Lattice constant a: theory against experiment

pyrochlore Sc2Mn2O7
- calculated, HSE06: 9.552 Å
- calculated, PBE+U: 9.702 Å
- calculated, r2SCAN: 9.576 Å
- expt.: 9.586 Å
- expt.: 9.597 Å (powder X-ray diffraction)

sodalite-type Sr4Al6O12S
- calculated, r2SCAN: 9.273 Å
- expt.: 9.257 Å (powder X-ray diffraction)
- expt.: 9.257 Å

YPd5Al2 (I4/mmm)
- calculated, r2SCAN: 4.113 Å
- calculated, PBEsol: 4.085 Å
- expt.: 4.121 Å (tetragonal ZrNi2Al5-type, powder, X-ray diffraction)

alpha-CdIn2Se4
- calculated, PBEsol: 5.782 Å
- calculated, r2SCAN: 5.835 Å
- calculated, PBE: 5.891 Å
- expt.: 5.817 Å (pseudocubic)
- expt.: 5.823 Å (298 K, a = c)

Cs3CeF6 (Fm-3m)
- calculated, PBE: 10.3 Å
- expt.: 9.93 Å (diffraction)

LaPO4 (P6222)
- calculated, PBEsol: 7.201 Å
- calculated, r2SCAN: 7.239 Å
- calculated, HSE06: 7.229 Å
- expt.: 7.1 Å (hexagonal)

β-berlinite (AlPO4)
- calculated, r2SCAN: 5.115 Å
- expt.: 5.029 Å (high-quartz, high-temperature form)

Ge3Bi2Te6 (R3m)
- calculated, r2SCAN+rVV10: 4.241 Å
- calculated, rev-vdW-DF2: 4.278 Å
- expt.: 4.273 Å (powder X-ray diffraction)
- expt.: 4.21 Å (diffraction)

bilayer manganite Sr2LaMn2O7
- calculated, r2SCAN: 3.861 Å
- expt.: 3.874 Å

Ba2CdOsO6 (Fm-3m)
- calculated, PBEsol: 8.28 Å
- calculated, PBE: 8.423 Å
- expt.: 8.363 Å (double perovskite)
- expt.: 8.319 Å (powder, 295 K, X-ray diffraction)

Li2SrSiO4 (P3121)
- calculated, PBEsol: 5.012 Å
- expt.: 5.023 Å

ZrCuSiAs-type LaZnAsO
- calculated, HSE06: 4.095 Å
- calculated, r2SCAN: 4.09 Å
- expt.: 4.096 Å (single crystal, single-crystal X-ray diffraction)
- expt.: 4.1 Å
- expt.: 4.103 Å (powder, X-ray diffraction)